crystal & symmetry & method & V/N [A^3/atom] & measured \\
\hline
C$_2$H$_3$N (ethanenitrile) & P2$_1$/c, #14 & PET-OMAD-S+D3(BJ) (machine-learned potential) & 9.4 & volume = 9.72 Å³/atom (293 K, diffraction) \\